Calculated properties

With GGA-PBEsol, we obtain for orthorhombic RhCo₃Ni₂ (space group Amm2) ((001) plane strained biaxially by +2.4%, remaining dimensions unchanged) a net magnetic moment of 1.24 μB per atom.
Calculations on hcp Co (moments alternating up-down-up-down) with SOGGA yield a net magnetic moment of 0.00 μB per atom. In the lab, Co (P63/mmc) shows a saturation moment per atom of 1.7 μB (0 K).
With r²SCAN, we obtain for monoclinic FeCoPd₄Pt₁₀ (space group C2/m) a net magnetic moment of 0.53 μB per atom.
With MVS, we obtain for orthorhombic Y₂Fe₈SiGe (space group Immm) a net magnetic moment of 1.60 μB per atom.
With DFT-LDA, we obtain for cubic ZrRuMnAl (space group F4̄3m) a net magnetic moment of 0.47 μB per atom.
With r²SCAN, we obtain for cubic VNi₇ (space group Fm3̄m) (remark: doubtful) a net magnetic moment of 0.30 μB per atom.
With HISS, we obtain for cubic TaCo₂ (space group Fd3̄m) a net magnetic moment of 0.77 μB per atom.
Calculations on wolframite-type FeWO₄ ((001) biaxial strain, ε = +0.75%) with LDA+U yield a net magnetic moment of 0.67 μB per atom.
Calculations on CoNiCu (space group P3m1) with vdW-DF-cx yield a net magnetic moment of 0.71 μB per atom.
With r²SCAN, we obtain for hexagonal Fe₆AlGe (space group P6̄m2) (AFM stacking of FM (0001) layers) a net magnetic moment of 0.07 μB per atom.
Calculations on cubic HfPdFeGa (space group F4̄3m) with r²SCAN (remark: not the ground state) yield a net magnetic moment of 0.34 μB per atom.
With GAM, we obtain for Lu3Co2Zn (space group P4/mmm) a net magnetic moment of 0.13 μB per atom.
Calculations on FePt2Ni (space group P4/mmm) (-1.5% biaxial strain in the (001) plane) with LDA (VWN) yield a net magnetic moment of 1.13 μB per atom.
With HSE, we obtain for rhombohedral TlAgMnSnI₆ (space group R3) a net magnetic moment of 0.50 μB per atom.
Calculations on orthorhombic LaMnCuP₂ (space group F222) with SOGGA yield a net magnetic moment of 0.34 μB per atom.
With rVV10, we obtain for AlB2-type CrB₂ (uniaxial strain ∥ [0001]: +0.5%) a net magnetic moment of 0.00 μB per atom.
With HSE12s, we obtain for UPdSb2 (space group P4/nmm) (+3% biaxial strain in the (001) plane, other dimensions held) a net magnetic moment of 0.00 μB per atom.
With r2SCAN-L, we obtain for rhombohedral Mn₂SSe₂ (space group R3̄m) a net magnetic moment of 1.55 μB per atom.
Calculations on orthorhombic GdCu₂ (space group Imma) ((001) biaxial strain, ε = +3%) with HSEsol yield a net magnetic moment of 2.46 μB per atom.
Calculations on tetragonal YTiGe (space group I4/mmm) with r²SCAN yield a net magnetic moment of 0.61 μB per atom.
Calculations on orthorhombic Lu₃Ni₂Cd₂Ga₄ (space group Pmmn) with GGA-PBE yield a net magnetic moment of 0.00 μB per atom.
With r²SCAN, we obtain for monoclinic Cr₃PtAu₄ (space group P2/m) (uniaxial strain ∥ [100]: -1.2%) a net magnetic moment of 0.00 μB per atom.
With r²SCAN, we obtain for tetragonal Y₂MnNi₄As₃ (space group P4̄m2) (at the lattice parameters of Y₂MnNi₄P₃) a net magnetic moment of 0.37 μB per atom.
With DFT-LDA, we obtain for tetragonal Cu₂MnGeS₄ (space group I4̄2m) a net magnetic moment of 0.62 μB per atom.
With TASK, we obtain for monoclinic Mg₄MnCd₃S₄Te₄ (space group Cm) (uniaxial strain ∥ [010]: +1.5%) a net magnetic moment of 0.31 μB per atom.
Calculations on GdMn2Si2 (space group I4/mmm) (+1.6% biaxial strain in the (001) plane, other dimensions held) with PBEsol+SOC yield a net magnetic moment of 2.08 μB per atom. Measurements on unstrained GdMn2Si2 (tetragonal ThCr2Si2-type, I4/mmm) find a saturation moment per atom of 0.9 μB (5 K, vibrating sample magnetometry).
Calculations on orthorhombic AlNi₅ (space group Cmmm) with HSE yield a net magnetic moment of 0.50 μB per atom.
With BLYP, we obtain for trigonal K₂MoF₆ (space group P3̄m1) a net magnetic moment of 0.22 μB per atom.
Calculations on Co2Ni2Cu3 (space group Imm2) with r²SCAN yield a net magnetic moment of 0.69 μB per atom.
Calculations on MnCdAl2 (space group I4/mmm) with HSE12s (remark: not the ground state) yield a net magnetic moment of 1.04 μB per atom.
Calculations on ScCo5 (space group P6/mmm) with DFT-LDA yield a net magnetic moment of 1.01 μB per atom.
Calculations on monoclinic W₄CoAl₃ (space group Cm) with GGA-PBEsol yield a net magnetic moment of 0.10 μB per atom.